{"compound": "Ti8C3N2", "space_group": "C2/m", "system": "Bi substituting for Ti (next to 3 C and 1 N), 1 in 16", "method": "HISS", "density of states N(E) averaged over approximately EF ± 0.4 eV [states/eV per atom]": 0.374}
{"compound": "AgNbO3", "space_group": "Pm-3m", "method": "r²SCAN+rVV10", "volume per atom [Å^3/atom]": 12.3, "measured": "AgNbO3 (Pbcm): volume = 12.15 Å³/atom (292 K, diffraction)"}
{"compound": "La2W2O9", "space_group": "P-1", "system": "Cd substituting for W (6-fold site), 1 in 4", "method": "HISS", "computed maximum gap around the Fermi energy [eV]": 3.139, "computed electronic gap between occupied and empty levels [eV]": 3.139, "total magnetization of the cell [Bohr magnetons]": 4, "maximum local spin moment [Bohr magnetons]": 0.894}
{"compound": "Sr2Ag2ZrS5", "space_group": "No. 12", "method": "r2SCAN", "unit-cell parameter a [Å]": 13.02, "b lattice parameter [Å]": 3.895, "lattice parameter c [Å]": 10.29}
{"compound": "Hf2TiSnZn2N2", "space_group": "No. 38", "method": "PBEsol", "remark": "doubtful: the cell and its end members may not have kept one structure", "mixing energy relative to HfTiZnN and HfSnZnN in the Cmcm structure [meV atom⁻¹]": 246.5}
{"compound": "HfU3N4", "space_group": "No. 221", "method": "r2SCAN", "remark": "doubtful", "bulk modulus [GPa]": 220}
{"compound": "CsKLiAlH6", "space_group": "F-43m", "method": "PBEsol", "bulk modulus [GPa]": 30}
{"compound": "SrZn4Ge3", "space_group": "No. 123", "method": "r²SCAN+SOC", "density of states N(E) averaged over approximately EF ± 0.4 eV [states/eV per atom]": 0.200}
{"compound": "HgPtCl6", "space_group": "No. 12", "system": "free-standing 2D crystal, number of layers: 1", "method": "HSE06+D3", "computed band-gap energy [eV]": 2.48}
{"compound": "PdNiGe", "space_group": "No. 129", "system": "As_Pd center, sublattice concentration 1/8", "method": "v2-sregTM", "density of states N(E) averaged over approximately EF ± 0.4 eV [states/eV per atom]": 0.352}
{"compound": "MgYAu4Zn2", "space_group": "No. 166", "method": "PBEsol", "bulk modulus [GPa]": 101}
{"compound": "V3C", "space_group": "No. 63", "system": "O_C center, sublattice concentration 1/6", "method": "PBEsol+DMFT", "maximum dynamically screened moment of a d shell in the paramagnetic state [Bohr magnetons]": 0.151, "instantaneous d-shell moment (maximum over sites) [Bohr magnetons]": 1.842}
{"compound": "SnSSe", "space_group": "C2/c", "system": "sheet, 1 layer", "method": "rVV10", "harmonic average of the effective mass of holes over crystal directions [m0]": 0.667}
{"compound": "YCu3Se3", "space_group": "No. 148", "system": "Ni_Cu center, sublattice concentration 1/12", "method": "r2SCAN", "energy of substitution [eV]": 0.47}
{"compound": "V8Ru(110) surface", "space_group": "No. 139", "system": "t_film = 18.8 Å", "method": "HSE06", "remark": "doubtful: it includes the strain energy of another functional's geometry", "surface energy per unit area [J/m2]": 2.97}
{"compound": "ZnCdAs8", "space_group": "P-1", "method": "BEEF-vdW", "computed band-gap energy [eV]": 0.00}